Simulation summary

| formula | symmetry | system | theory | remark | result | measured |
|---|---|---|---|---|---|---|
| Zn₂AgMgSe₄ | Fmm2 | - | r2SCAN | - | lattice constant a 7.987 Å; b-axis length 7.990 Å; cell parameter along the c axis 12.24 Å; crystallographic density D_x 4.924 g/cm3; ⟨d_NN⟩ 2.483 Å | - |
| CI₂OS | P2₁/c | - | r2SCAN+D3(BJ) | - | calculated E_gap 2.20 eV | - |
| Cd₃Mg₃S₄Se₂ | P3m1 | (0001) in-plane biaxial strain of +3%, no out-of-plane cell relaxation | M08-HX | - | calculated E_gap 4.42 eV | - |
| Pd₂Co₂Fe₇Mn₃ | P4mm | with the lattice vectors of Mn₃Fe₇Pt₂Pd₂ | r2SCAN | - | calculated E_gap 0.00 eV | - |
| Ga₄GeSb₂Te | Fmm2 | Fmm2 configuration | WC | doubtful: it includes the strain energy of another functional's geometry | ΔE relative to the I4̄2m configuration 8.567 meV per atom | - |
| Ir5Pd | P4/mmm | - | LDA | - | calculated E_gap 0.00 eV | - |
| Ga₂Hf₆C | P4/mmm | - | PET-OMat-S (machine-learned potential) | - | K_0 123 GPa | - |
| hexagonal tungsten(VI) oxide | P6/mmm | - | LDA | - | electron effective mass m* 0.22 m_e | WO3 (P21/c): electron mass = 0.9 m_e (298 K, approximate value) |
| Ni₃PtS₆ | R32 | - | SOGGA | doubtful: it includes the strain energy of another functional's geometry | ΔE_f -0.36 eV/atom | - |
| Hf4Fe3Co | Pmmm | - | LDA | doubtful | ΔE_f -0.41 eV/atom | - |
| CuScS₂O₈ | C2/m | - | PBEsol | - | energy at which optical absorption first reaches 10 per micrometre 4.910 eV; reflectivity R(λ = 589 nm) 8.471 %; n(589 nm) 1.821; extinction coefficient κ (λ = 589 nm) 0.000; n(193 nm) 1.824; extinction coefficient κ (λ = 193 nm) 0.371 | - |
| Al₂Co₅Ti₃ | P4/mmm | under biaxial strain of +1.2% in the (001) plane | WC | doubtful | total magnetic moment per atom 0.20 Bohr magnetons per atom | - |
| Hg₅MgS₆ | R32 | - | r2SCAN+D3(BJ) | - | hole effective mass m_h* harmonically averaged over directions 0.647 m_e | - |
| C₈H₁₂ | C2/c | - | HSE06+D3(BJ) | doubtful | hole effective mass m_h* harmonically averaged over directions 4.825 m_e | - |
| C₉H₅N | P1̄ | at 1 GPa | GW (G₀W₀@r2SCAN) | - | calculated smallest direct gap 5.118 eV | - |
| BI₃ (boron iodide) | P6₃/m | at 8 GPa | optB86b-vdW | - | hole effective mass m_h* harmonically averaged over directions 0.517 m_e | - |
| anti-ReO3 copper(I) nitride | - | [001]–[110] shear strain: +5.4% | r2SCAN | - | ⟨d_NN⟩ 1.894 Å; distance from nitrogen to the closest atom in its first coordination shell 1.894 Å; longest N bond length in the first coordination shell 1.894 Å | - |
| WS₃ (tungsten trisulphide) | P1̄ | - | r2SCAN+rVV10 | - | density of states within about 0.4 eV of the Fermi energy 0.222 states/eV per atom | - |
| Ga₂In₅N₇ | R3m | - | r2SCAN | - | crystallographic density D_x 6.691 g/cm3; ⟨d_NN⟩ 2.063 Å; lattice constant a 3.433 Å; cell parameter along the c axis 59.21 Å; mean N-site bond distance (CN = 4) 2.108 Å | - |
| Nb₃TiGe₂Sn₂ | P3m1 | - | PET-OMAD-S (machine-learned potential) | - | K_0 127 GPa | - |
| Ta₃B₂ | P4/mbm | +0.5% [100] uniaxial strain | r2SCAN | - | mean atomic volume 12.6 Å³ per atom | - |
| C₅H₇N₃O₃ | P2₁/c | at 6 GPa | rVV10 | - | mean atomic volume 7.5 Å³ per atom | C5H7N3O3 (P21/c) at ambient pressure: volume = 9.69 Å³/atom (200 K, diffraction) |
| YCoF6 | R-3 | on the lattice of InCoF6 | PBEsol | doubtful: the average over energy may be far from the value at the Fermi level itself, and can even change the other way | density of states within about 0.2 eV of the Fermi energy 0.857 states/eV per atom | - |
| CeS | Fm-3m | - | LDA | - | density of states within about 0.2 eV of the Fermi energy 2.736 states/eV per atom; average band velocity magnitude at E_F 1.085 10⁵ m/s | - |